Computed values

An yttrium atom occupying a hafnium lattice site (Y_Hf) (site 2 of 3) in a sheet of ordered Hf0.75Ti0.25SSe (substituted fraction x = 1/9) was studied in DFT (r2SCAN), where its unit cell dimension a equals 3.675 Å, its cell parameter along the b axis equals 12.71 Å, its thickness excluding van der Waals radii equals 3.296 Å, its mean dopant-site bond length (CN = 6) equals 2.780 Å and its relative variation of the area per atom equals 0.622 %.
Within DFT (r2SCAN), As substituting for Ti in geikielite (MgTiO3) [R-3] (1 in 8) is found to have a unit cell dimension a of 5.059 Å, a length of lattice vector c of 13.88 Å, a mean dopant-site bond length (CN = 6) of 2.007 Å and a volume change per atom of 0.303 %.
Cr substituting for Al (next to 6 Al and 8 Ru) in Ru2Al3 [I4/mmm] (1 in 15) was studied in DFT-PBEsol, where its unit cell dimension a equals 3.067 Å, its length of lattice vector c equals 14.28 Å, its mean dopant-site bond length (CN = 14) equals 2.769 Å and its volume change per atom equals -0.235 %.
Within DFT (r2SCAN), a beryllium atom occupying a nitrogen lattice site (Be_N) in Ag3NO3Se [#161] (substituted fraction x = 1/4) is found to have a unit cell dimension a of 8.355 Å, a length of lattice vector c of 12.23 Å, a d_avg (doped site to nearest atom) of 2.141 Å and a volume change per atom of 3.172 %.
WMoRuRh [#47] was studied in DFT (r2SCAN), where its unit cell dimension a equals 3.832 Å, its cell parameter along the b axis equals 3.908 Å and its length of lattice vector c equals 3.915 Å.
CeNiGa [#189] was studied in DFT (r2SCAN), where its unit cell dimension a equals 6.841 Å and its length of lattice vector c equals 3.977 Å. Experimentally, it has a = 6.951, c = 3.979 Å.
Ti6IrCu [Pm-3] was studied in DFT (r2SCAN), where its unit cell dimension a equals 4.992 Å, its ρ equals 7.246 g cm⁻³, its avg. NN distance r_NN equals 2.569 Å and its avg. distance from Cu to its 12 NNs equals 2.791 Å.
Within DFT-PBEsol, gamma-Nb4N3 [#139] is found to have a unit cell dimension a of 4.361 Å and a length of lattice vector c of 8.585 Å. As measured, it has a = 4.386, c = 8.683 Å (γ).